Calculated properties

| crystal | symmetry | system | functional | remark | result | experimental value |
|---|---|---|---|---|---|---|
| TiGe | R-3m | on the lattice of PbGe | DFT (LDA) | - | density of states within about 0.2 eV of the Fermi energy 1.550 states/eV per atom; Fermi velocity averaged over the Fermi surface 2.355 10⁵ m/s; spin polarization near the Fermi level 32.64 %; max. atomic spin moment m<sub>s</sub> 0.571 μB | - |
| hexagonal InLiO<sub>2</sub> | P6<sub>3</sub>/mmc | - | DFT-r2SCAN | - | ΔE<sub>f</sub> -1.9 eV atom⁻¹ | - |
| rhombohedral CdHgS<sub>2</sub> | R3m | -0.5% uniaxial strain along [11-20] | WC | - | computed bandgap energy 0.3 eV | - |
| monoclinic SSe<sub>2</sub>Sn<sub>6</sub>Te<sub>3</sub> | C2 | - | DFT-PBE | doubtful | lattice constant b 13.43 Å | - |
| orthorhombic GeLi<sub>2</sub>O<sub>3</sub> | Cmc2<sub>1</sub> | -1.6% biaxial strain in the (001) plane | rigid-ion Morse (force field) | - | energy relative to the unstrained structure 2.170 meV/atom; average in-plane normal stress (+ tensile, − compressive) -2.076 GPa | - |
| rhombohedral AlNi | R-3m | +4.5% biaxial strain in the (0001) plane, other dimensions held | DFT-PBEsol | without LO-TO splitting | maximum zone-center phonon frequency (no LO-TO splitting) 313 cm⁻¹ | - |
| rhombohedral Cs<sub>2</sub>O<sub>6</sub>SSeZn | R-3m | R-3m order with 0% unlike pairs | DFT-PBEsol | - | E − E(R3m ordering) 3.560 meV/atom | - |
| trigonal Cd<sub>3</sub>HgSe<sub>6</sub>Zn<sub>2</sub> | P3m1 | +0.75% biaxial strain in the (0001) plane | PET-MAD-S 1.6+D3(BJ) (machine-learned potential) | - | energy relative to the unstrained structure 0.732 meV/atom; average in-plane normal stress (+ tensile, − compressive) 0.607 GPa | - |
| cubic Br<sub>3</sub>ClNa<sub>4</sub> | Pm-3m | - | optB88-vdW | - | computed bandgap energy 4.5 eV | - |
| Ge2ZrTiO6 | P4mm | - | WC | doubtful: it includes the strain energy of another functional's geometry | ΔE<sub>f</sub> -2.3 eV atom⁻¹ | - |
| zinc-blende SZn | F-43m | -0.8% uniaxial strain along [110] | HSE06@PBE | - | computed bandgap energy 3.1 eV | unstrained SZn (sphalerite, F-43m): band gap = 3.67 eV |
| Y8MnGa3 | P63mc, hexagonal | - | DFT-PBE | - | ΔE<sub>f</sub> -0.3 eV atom⁻¹ | - |
| beta-quartz GeO<sub>2</sub> | P6<sub>2</sub>22 | - | SevenNet-0 (machine-learned potential) | - | volume 17 Å3/atom | GeO2 (P42/mnm): volume = 9.20 Å³/atom (diffraction) |
| monoclinic As<sub>2</sub>Ta | C2/m | +0.8% biaxial strain in the (010) plane | PET-OMAD-S+D3(BJ) (machine-learned potential) | without LO-TO splitting | maximum zone-center phonon frequency (no LO-TO splitting) 276 cm⁻¹ | As2Ta (C2/m): highest zone-centre phonon = 286 cm⁻¹ (by Raman scattering, on a single crystal) |
| trigonal Al<sub>3</sub>AsInN<sub>3</sub> | P3m1 | +3% biaxial strain in the (0001) plane, other dimensions held | PET-MAD-S 1.6 (machine-learned potential) | - | energy relative to the unstrained structure 22.47 meV/atom; average in-plane normal stress (+ tensile, − compressive) 7.933 GPa | - |
| tetragonal GeMgP<sub>4</sub>Si<sub>2</sub> | I-4 | - | PET-OMat-S (machine-learned potential) | without LO-TO splitting | maximum zone-center phonon frequency (no LO-TO splitting) 463 cm⁻¹ | - |
| Bi<sub>2</sub>MnS<sub>4</sub> | - | ultrathin sheet | PBEsol+U | - | total magnetic moment per atom 0.7 μB per atom | - |
| trigonal InN<sub>3</sub>ScY | P3m1 | - | GW (G₀W₀@PBE) | - | computed bandgap energy 2.0 eV | - |
| orthorhombic N<sub>2</sub>VW | Pmm2 | - | PET-OMat-S (machine-learned potential) | - | shear modulus (VRH average) 202.0 GPa; E<sub>Hill</sub> 509.4 GPa; Poisson's ratio from the Hill-averaged bulk and shear moduli 0.261; aggregate compressional wave velocity V<sub>P</sub> 7.387 km/s; polycrystalline shear wave velocity 4.202 km/s; elastic Debye temperature θ<sub>D</sub> 655.8 K | - |
| InGaAl2Se6 | R3 | +1.12% shear strain between [0001] and [1-100] | DFT-PBEsol | doubtful: the gap is so narrow that the bands may be inverted | m<sub>e</sub>* 0.05 m₀ | - |
| monoclinic CN<sub>2</sub>Ta<sub>2</sub>W | Pm | +3.6% uniaxial strain along [001] | r2SCAN+rVV10 | - | computed bandgap energy 0.0 eV | - |
| trigonal Pb<sub>6</sub>SeTe<sub>5</sub> | P-3m1 | -1% uniaxial strain along [11-20] | GFN1-xTB (tight binding) | - | energy relative to the unstrained structure 0.492 meV/atom; σ<sub>uniaxial</sub> (tensile > 0) -0.539 GPa | - |
| cubic O<sub>3</sub>ScTi | Pm-3m | at 4 GPa | SevenNet-l3i5 (machine-learned potential) | - | volume 11 Å3/atom | - |
| tetragonal BrOPr | P4/nmm | - | PET-OMat-S (machine-learned potential) | - | volume 24 Å3/atom | volume = 20.59 Å³/atom (293 K, diffraction) |